{"compound": "Janus SnSSe", "space_group": "No. 156", "method": "PBE+D3(BJ)", "elastic stiffness constant C13 [GPa]": 15.89, "elastic stiffness constant C33 [GPa]": 31.69, "elastic stiffness constant C44 [GPa]": 11.26, "Poisson's ratio (Hill)": 0.247}
{"compound": "ordered SrZr₀.₅Ti₀.₅O₃", "space_group": "No. 87", "system": "-1.5% [110] uniaxial strain", "method": "r2SCAN meta-GGA", "calculated band gap [eV]": 3.13}
{"compound": "cobalt monoaluminide", "space_group": "No. 194", "method": "SevenNet-0 (machine-learned potential)", "E_form [eV atom⁻¹]": -0.31, "experiment": "CoAl (ξ): formation enthalpy -110 kJ/mol"}
{"compound": "W2MoO9", "space_group": "Cmmm", "system": "+2% biaxial strain in the (001) plane", "method": "DFT (PBEsol)", "V/N [Å³/atom]": 15.6}
{"compound": "Ca1 In2 Si2", "space_group": "No. 99", "system": "+1% equibiaxial strain in (001)", "method": "PBE+D3", "V/N [Å³/atom]": 27.9}
{"compound": "AlInN2", "space_group": "Pm", "system": "Pm order with 44% unlike pairs", "method": "PBE0@PBE", "calculated min. direct gap [eV]": 3.675, "experiment": "Al0.5In0.5N (alloy, wurtzite, P63mc): optical gap 2.56 eV (film, sputtered on sapphire, degenerate n-type 10^20-10^21 cm-3, Burstein-Moss shifted)"}
{"compound": "CsGeBr2I", "space_group": "Amm2", "method": "DFT (PBEsol)", "V/N [Å³/atom]": 35.9}
{"compound": "Ge1 Hf1 O8 Pb1 Si1", "space_group": "No. 44", "method": "r2SCAN meta-GGA", "calculated min. direct gap [eV]": 1.262}
{"compound": "hexagonal cupric sulfide", "method": "MACE-MPA-0 (machine-learned potential)", "remark": "doubtful: it includes the strain energy of another functional's geometry", "E_form [eV atom⁻¹]": -0.19, "experiment": "formation enthalpy -53.1 kJ/mol (covellite, 298.15 K)"}
{"compound": "titanium mononitride", "space_group": "No. 194", "method": "DFT (PBEsol)", "V/N [Å³/atom]": 10.9, "experiment": "TiN (Fm-3m): volume 9.51 Å³/atom (diffraction)"}
{"compound": "C2 Ta1 V1", "space_group": "No. 166", "method": "DFT (PBEsol)", "V/N [Å³/atom]": 9.9}
{"compound": "ordered SnS₁.₅Se₀.₅", "space_group": "No. 156", "system": "ε_biax = +2% in the (0001) plane, all other strains zero", "method": "PBE+D3(BJ)", "mean nearest-neighbor separation [angstrom]": 2.641, "minimum first-shell distance around S [angstrom]": 2.615, "distance from sulfur to the furthest atom in its first coordination sphere [angstrom]": 2.620}